Simulation summary

We ran HSE06 on TaTi2MoP4 (Pmm2) and found that its calculated band gap is 0.00 eV.
When orthorhombic BaScAgSe3 (Cmcm) is calculated with PET-OMAD-S (machine-learned potential), the lowest zone-centre optic mode frequency (negative when imaginary) is 44.65 cm⁻¹.
When chalcopyrite CuAlS2 (I-42d) (+3% biaxial strain in the (110) plane) is calculated with HSE06, the volume per atom is 19.4 A^3/atom. In the lab, unstrained CuAlS2 (I-42d) shows a volume of 18.38 Å³/atom (diffraction).
When tetragonal MnSnAl (P42/mmc) is calculated with WC, the calculated band gap is 0.00 eV.